First-principles data

Calculations on VRuCoSi3 (R3m, No. 160) with r2SCAN (remark: without LO-TO splitting) yield a highest optical phonon frequency at Γ of 380 cm⁻¹.

Calculations on Sr2Cr3As2O2 (I-4m2, No. 119) (biaxial ε_∥ = -3%, (001) plane) with PBEsol (remark: without LO-TO splitting) yield a highest optical phonon frequency at Γ of 610 cm⁻¹.

With MACE-MPA-0 (machine-learned potential), we obtain for Sr2Pd2Ag (Immm) (+2.25% shear strain between [010] and [100]) (remark: without LO-TO splitting) a highest optical phonon frequency at Γ of 146 cm⁻¹.

With r2SCAN, we obtain for Mg2AuGaSe4 (I-42m, No. 121) (at a pressure of 8 GPa) (remark: without LO-TO splitting) a highest optical phonon frequency at Γ of 348 cm⁻¹.

With LDA, we obtain for Pb2CdSSe2 (Imm2, No. 44) (remark: without LO-TO splitting) a highest optical phonon frequency at Γ of 193 cm⁻¹.

Calculations on In4AlP3Sb2 (Imm2) (at 2 GPa) with PBEsol (remark: without LO-TO splitting) yield a highest optical phonon frequency at Γ of 375 cm⁻¹.

Experimentally, unstrained SiC (3-layer polytype, F-43m) has a highest zone-centre phonon of 795 cm⁻¹ (Raman). With PBEsol, we obtain for 6H-SiC (P6_3mc, No. 186) (biaxial ε_∥ = +1.6%, (0001) plane) (remark: without LO-TO splitting) a highest optical phonon frequency at Γ of 915 cm⁻¹.

With PBEsol, we obtain for RbNaTeCl6 (P312, No. 149) (-3.6% uniaxial strain parallel to [1-100]) (remark: without LO-TO splitting) a highest optical phonon frequency at Γ of 276 cm⁻¹.

Calculations on FeSi2 (Fm-3m, No. 225) (biaxial ε_∥ = +2.4%, (001) plane) with PBEsol (remark: without LO-TO splitting) yield a highest optical phonon frequency at Γ of 341 cm⁻¹.

Calculations on CaYPt2 (P4/mmm, No. 123) (-1.5% uniaxial strain parallel to [001]) with HSE06 (remark: without LO-TO splitting) yield a highest optical phonon frequency at Γ of 236 cm⁻¹.

With PET-OMat-S (machine-learned potential), we obtain for LaCu5 (F-43m, No. 216) (remark: without LO-TO splitting) a highest optical phonon frequency at Γ of 261 cm⁻¹.

Calculations on BaSrTe2 (R3m) with PBEsol (remark: without LO-TO splitting) yield a highest optical phonon frequency at Γ of 142 cm⁻¹.

Calculations on Nb2TiSiC4 (P3m1, No. 156) (applied [1-100]–[0001] shear of +4.5%) with PBEsol (remark: without LO-TO splitting) yield a highest optical phonon frequency at Γ of 706 cm⁻¹.

Calculations on Sn4S5 (I4/m, No. 87) (biaxial ε_∥ = +2.4%, (110) plane) with r2SCAN (remark: without LO-TO splitting) yield a highest optical phonon frequency at Γ of 217 cm⁻¹.

With PBEsol, we obtain for NbTi3 (I4/mmm, No. 139) (remark: without LO-TO splitting) a highest optical phonon frequency at Γ of 253 cm⁻¹.

With PET-MAD-S 1.6 (machine-learned potential), we obtain for VRu2Cd (Fm-3m, No. 225) (at a pressure of 10 GPa) (remark: without LO-TO splitting) a highest optical phonon frequency at Γ of 243 cm⁻¹.